Calculated properties

hexagonal Laves phase YOs₂ was studied in BEEF-vdW, with its ensemble's spread, where its formation energy per atom equals -0.30 eV atom⁻¹. Experimentally, YOs2 (P63/mmc) has a formation enthalpy of -74.4 kJ/mol (powder, direct synthesis calorimetry at 1473 K).